First-principles data

zinc blende gallium arsenide | r²SCAN (remark: without LO-TO splitting) | highest zone-center phonon 265 cm-1 [measured: highest zone-centre phonon = 268.2 cm⁻¹ (far-infrared ellipsometry)]
tetragonal Sc2PdAg intermetallic (space group P4/mmm) | HSE | density of states within about 0.2 eV of the Fermi level 0.574 states/eV per atom | mean Fermi velocity 6.445 10⁵ m/s
Rb2LiBiCl6 (space group Fm-3m) | G0W0+BSE | binding energy of the lowest direct exciton 0.947 eV | energy of the lowest bright exciton 5.219 eV | refractive index at 589 nm with excitons 1.866
monoclinic Al2SSe3Zn (space group Cm) | r2SCAN+D3(BJ) (remark: doubtful: it includes the strain energy of another functional's geometry) | energy of mixing from ZnAl2Se4 and ZnAl2S4 in the P-42m structure 5.398 meV/atom
monoclinic scandium indium gallium nitride (ScInGa2N4) (space group P2/m), +3% uniaxial strain along [001], other dimensions held | GGA-PBEsol | energy relative to the unstrained cell 10.29 meV/atom | uniaxial stress, positive in tension 10.65 GPa
cubic BaCsF6FrSr (space group F-43m) | PET-MAD-S 1.6 (machine-learned potential) | formation energy -3.64 eV/atom
W3Mo3Al2C4 (space group P-3m1) | r²SCAN | density 10.48 g/cm³ | mean distance to the nearest neighbour 2.230 Å | lattice constant a 3.049 Å | lattice constant c 18.54 Å | mean distance from the W site to its first shell of neighbours 2.143 Å
cubic niobium monocarbide, +1% biaxial strain in the (110) plane | MEAM (force field) | volume 12.0 Å³/atom [measured: unstrained NbC (Fm-3m): volume = 11.16 Å³/atom (diffraction)]
trigonal sodium strontium scandium fluoride (NaSrScF6) (space group P312) | GGA-PBEsol | volume 15.4 Å³/atom
tetragonal BeCaP4SiSn (space group I-4) | r²SCAN | static dielectric constant 12.4
trigonal barium lanthanum sulfide (Ba2LaS3) (space group P-3m1), on the lattice of Ca2LaS3 | HSE | density of states within about 0.2 eV of the Fermi level 0.217 states/eV per atom
Ga2Al2As3Sb (space group Cmm2) | HSE | calculated band gap 1.15 eV
Sr2ThAg2S5 (space group C2/m) | r²SCAN | formation energy -1.72 eV/atom
orthorhombic In2O8SbW (space group Cmmm) | GGA-PBEsol (remark: without LO-TO splitting) | highest zone-center phonon 792 cm-1
tetragonal Zr4CuRh intermetallic (space group P4/mmm) | HSE | density of states within about 0.4 eV of the Fermi level 0.532 states/eV per atom | highest zone-centre vibration of the computed cell 230.4 cm⁻¹
CaMgTl2Br6 (space group R-3) | DFT-LDA (remark: doubtful: it includes the strain energy of another functional's geometry) | formation energy -1.61 eV/atom
tetragonal AlCu2O2ScTe2 (space group P4mm) | PBEsol+SOC | density of states within about 0.2 eV of the Fermi level 0.241 states/eV per atom
rhombohedral magnesium cadmium sulfide (MgCd4S5) (space group R3m), -3.6% biaxial strain in the (11-20) plane | PET-MAD-S 1.6 (machine-learned potential) (remark: without LO-TO splitting) | highest zone-center phonon 389 cm-1
rhombohedral AlB3NSb3 (space group R3m) | HSEsol | density of states within about 0.2 eV of the Fermi level 0.250 states/eV per atom
Ti2NbNi (space group Cmmm) | HSEsol | calculated band gap 0.00 eV
Si4GeSn3 (space group Cmm2), +4.5% biaxial strain in the (001) plane, other dimensions held | r²SCAN (remark: without LO-TO splitting) | highest zone-center phonon 378 cm-1
Nb2Zn (space group I4/mmm) | r²SCAN | resistivity at 300 K 48.6 μΩ cm
triclinic AlGaSeTe3Zn (space group P1) | r²SCAN | hole mass (harmonic mean over directions) 0.322 m_e
monoclinic O7Si2SnZr (space group C2) | GGA-PBEsol | static dielectric constant 28.5
orthorhombic BeCd3S2Te2 (space group Fmm2) | PET-OMAD-S (machine-learned potential) | lowest optical phonon at the zone centre (negative if imaginary) 45.61 cm⁻¹
monoclinic cesium rubidium zinc iodide (CsRbZn2I6) (space group Cm) | GGA-PBEsol (remark: doubtful: it relaxed to a cell whose proportions differ from the given one's by over 8%) | hole mass (harmonic mean over directions) 0.766 m_e | highest zone-centre vibration of the computed cell 196.4 cm⁻¹ | energy of mixing from CsZnI3 and RbZnI3 in the Cmc21 structure 0.132 meV/atom
SnSiGe2 (space group P3m1), +3% biaxial strain in the (0001) plane, other dimensions held | PET-OMat-S (machine-learned potential) | energy relative to the unstrained cell 18.61 meV/atom | mean in-plane stress, positive in tension 3.534 GPa
trigonal hafnium platinum sulfide (HfPt3S8) (space group P-3m1) | r2SCAN+D3(BJ) | lowest optical phonon at the zone centre (negative if imaginary) 21.60 cm⁻¹
trigonal scandium indium nitride (ScIn2N3) (space group P-3m1), -1.5% biaxial strain in the (0001) plane | r²SCAN | lattice constant a 3.226 Å | lattice constant c 7.987 Å | density 7.304 g/cm³ | mean distance to the nearest neighbour 2.278 Å | shortest distance from N to its first shell of neighbours 2.247 Å | longest distance from N to its first shell of neighbours 2.313 Å
monoclinic AsCdSbSn (space group Cm) | GAM | density of states within about 0.4 eV of the Fermi level 0.136 states/eV per atom
V2C (space group P-31m) | r²SCAN | density 5.836 g/cm³ | mean distance to the nearest neighbour 2.010 Å | lattice constant a 4.993 Å | lattice constant c 4.502 Å | mean distance from the V site to its 3 nearest neighbours 2.015 Å [measured: V2C (hexagonal, P63/mmc): density = 5.75 g/cm³ (theoretical)]
monoclinic Ag5Ba2LaSSe5 (space group Cm), -0.5% biaxial strain in the (010) plane | r²SCAN | static dielectric constant 14.4